AM05 gives Zr3CuAuIn in P4/mmm (1 + 1 superlattice) (remark: doubtful: it includes the strain energy of another functional's geometry) an energy of formation of -0.33 eV/atom.

SCAN predicts that Nb2SiB in P6_3/mmc has an energy of formation of -0.55 eV/atom.

r2SCAN meta-GGA predicts that BaSrCaIn2Sb4 in Cm (1 + 1 superlattice) has an energy of formation of -0.86 eV/atom.

DFT-LDA predicts that perovskite-type RbNbO3 in Amm2 (remark: doubtful: it includes the strain energy of another functional's geometry) has an energy of formation of -2.85 eV/atom.

HSE06 hybrid DFT predicts that Cr3Si-type Nb3Al (remark: doubtful: it includes the strain energy of another functional's geometry) has an energy of formation of -0.25 eV/atom. In experiments on Nb3Al (Pm-3n), the formation enthalpy is -77 kJ/mol (powder, 298 K, Knudsen effusion vapour pressure).

PET-MAD-S 1.6 (machine-learned potential) predicts that Na2SrCaSb2 in P-4m2 (4 + 4 superlattice) has an energy of formation of -0.97 eV/atom.

SOGGA predicts that a sheet of Mn2SSe2 (remark: doubtful: it includes the strain energy of another functional's geometry) has an energy of formation of -0.37 eV/atom.

PET-OMAD-S (machine-learned potential) gives HfZrGe2Se8 in I-4 an energy of formation of -0.66 eV/atom.

DFT (PBEsol) predicts that Ca2LiCdGa6 in P-4m2 (1 + 1 superlattice) has an energy of formation of -0.40 eV/atom.

BEEF-vdW gives ZrRh in Cmmm an energy of formation of -0.77 eV/atom.

SevenNet-0 (machine-learned potential) gives Pd5Pt5Ru2 in Pmma (2 + 2 superlattice) an energy of formation of 0.08 eV/atom.

r2SCAN meta-GGA predicts that MnAsTe2 in R-3m (1 + 1 superlattice) (remark: doubtful: it includes the strain energy of another functional's geometry) has an energy of formation of -0.02 eV/atom.